AgLi5O2S (P4/mmm) by MACE-MPA-0 (machine-learned potential) -> formation energy from the elements -1.4 eV atom⁻¹
2H-CuAlO2 (P63/mmc), +1% biaxial strain in the (0001) plane by PBEsol -> E_strain 1.550 meV per atom
NbO4V (Cmmm), +2.25% biaxial strain in the (001) plane by PBEsol (remark: not the ground state) -> largest on-site spin moment 0.938 μB, E_strain 11.22 meV per atom, ⟨σ∥⟩ (tension positive) 7.278 GPa
ordered Mg0.5Cd0.5Se0.5Te0.5 (P3m1) by PBEsol (remark: without LO-TO splitting) -> highest-frequency Γ mode without LO–TO splitting 286 cm^-1
CoFe (C2/m), +4.5% uniaxial strain along [010] by EAM (force field) -> E_strain 12.57 meV per atom, axial stress under uniaxial loading (tensile positive) 8.187 GPa
Mn4Si4Sm3 (Immm) by PBE -> formation energy from the elements -0.4 eV atom⁻¹
Na2TaNbO6 (Amm2) by HSE06@PBE -> computed direct band gap 5.811 eV
CoFe2Ni2Pt5 (P4mm), +1% biaxial strain in the (100) plane, other dimensions held by PBE -> net magnetic moment μ 1.1 Bohr magnetons per atom
As2Cu3I2Ta (Cmm2) by PBE (remark: without LO-TO splitting) -> highest-frequency Γ mode without LO–TO splitting 256 cm^-1
Al3Ga2InP6 (Cm), -0.8% uniaxial strain along [001] by GFN1-xTB (tight binding) -> average volume per atom 22 Å3/atom
AuCuO8Re2 (I-4) by r²SCAN (remark: doubtful) -> harmonic mean of the directional hole effective masses 3.869 m0
iron thiochromite (FeCr2S4) (Fd-3m) by PBEsol -> average volume per atom 16 Å3/atom; vs measured: volume = 17.85 Å³/atom (diffraction)